Computed values

* Ag$_2$CaGeTe$_4$ in I$\bar{4}$2m, no. 121: r2SCAN meta-GGA theoretical bandgap 1.0 eV
* MoInS$_3$ in P312, no. 149: rev-vdW-DF2 formation energy from the elements -0.8 eV atom⁻¹
* Mn$_5$HgTl$_2$Rb$_2$Te$_8$ in P2$_1$2$_1$2, no. 18: r²SCAN+rVV10 maximum local magnetic moment 4.29 μB, spontaneous magnetization 0.00 T, energy advantage of parallel spin alignment over the best alternative arrangement -228 meV per magnetic atom
* ZnBi$_7$PbLi$_7$Cl$_{32}$ in P$\bar{4}$, no. 81: r²SCAN+rVV10 formation energy from the elements -1.5 eV atom⁻¹
* LuB$_{12}$(100) in Fm$\bar{3}$m, no. 225: r2SCAN meta-GGA γ$_{surf}$ 2.7 J/m²
* MgCr2O(PO4)2 in Pnma: r²SCAN+U (remark: the magnetic order is undecided) maximum local magnetic moment 2.46 μB, spontaneous magnetization 0.45 T, energy advantage of parallel spin alignment over the best alternative arrangement 0.0 meV per magnetic atom
* Sn$_3$Os$_4$Ru$_4$W$_{12}$Ta$_4$Ti$_3$ in Cmmm, no. 65: r2SCAN meta-GGA ρ 16.05 g/cc, decomposition energy ΔE$_d$ (compound minus competing phases) 19 meV per atom, E$_{coh}$ per atom 7.27 eV atom⁻¹, electronic density of states at the Fermi level N(E$_F$) 0.26 per eV per atom
* BeScSi in P6$_3$/mmc, no. 194: r2SCAN meta-GGA cell volume per atom 15 Å³/atom
* PdNi$_3$Si$_4$ in Pm, no. 6: r2SCAN meta-GGA r2SCAN resistivity of a square wire of width 8 nm at 300 K 19.0 μΩ-cm
* CoCsO$_2$ in Cmcm, no. 63: r²SCAN+U maximum local magnetic moment 1.72 μB, spontaneous magnetization 0.00 T, energy advantage of parallel spin alignment over the best alternative arrangement -64.3 meV per magnetic atom; vs experiment: CoCsO2 (Cmce): ordered moment = 2.628 μB (for Co, 300 K, neutron powder diffraction)
* zinc-blende ZnTe, carriers: holes: PBEsol, with the gap widened to HSE06's ε$_∞$ (scissor-corrected to the HSE06 gap) 7.5, total (electronic + ionic) dielectric constant with the gap shifted to that of HSE06 10.0
* BiAlNaSb$_3$ in Pnma, no. 62, temperature: 600, bands: hse06, carriers: electrons, doping: 19: phonons at Γ and the response to a field (r²SCAN+rVV10) static relative permittivity supplied to AMSET 19.2, polar phonon effective energy ħω_eff 14 meV
* TiGaAcSrO$_6$ in F$\bar{4}$3m, no. 216: PBE0 cell volume per atom 12 Å³/atom
* LiGe$_3$N$_4$ in Imm2, no. 44: r²SCAN+rVV10 magnetic moment per atom 0.0 μB per atom
* CdMg$_2$O$_3$ in P$\bar{3}$m1, no. 164: r2SCAN meta-GGA magnetic moment per atom 0.0 μB per atom
* Cd$_2$Te$_3$I$_2$Br$_2$ in P$\bar{3}$m1, no. 164: r²SCAN+D4 with the gap of HSE06, with independent particles imaginary refractive index k of the film at 193 nm 1.28, film RI at 193 nm 1.97
* Sr2LaO3 in R-3m: r²SCAN+rVV10 ρ 5.17 g/cc, decomposition energy ΔE$_d$ (compound minus competing phases) 76 meV per atom, E$_{coh}$ per atom 5.78 eV atom⁻¹, electronic density of states at the Fermi level N(E$_F$) 0.18 per eV per atom
* wurtzite BeTe in P63mc: r2SCAN meta-GGA cell volume per atom 23 Å³/atom
* AlNi$_2$Hf$_2$As in I$\bar{4}$2d, no. 122: Meep, on r²SCAN with the gap of HSE06 extinction ratio of the wire grid at 365 nm 52.4 dB, wire-grid polarizer transmittance at 365 nm 59 %
* Ir3AlGe3 in P41212, (103) surface: r2SCAN meta-GGA γ$_{surf}$ 1.5 J/m²
* AgLiGe$_2$Cl$_6$ in Pa$\bar{3}$, no. 205: r2SCAN meta-GGA cell volume per atom 25 Å³/atom
* MgSc2AlZr2N6 in C2/m: r2SCAN meta-GGA magnetic moment per atom 0.0 μB per atom
* Ir₄Ti₃HfGeSb₃ in P-43m, no. 215: r2SCAN meta-GGA cell volume per atom 19 Å³/atom
* Re$_2$Mo$_2$N in R$\bar{3}$m, no. 166: vdW-DF-cx magnetic moment per atom 0.0 μB per atom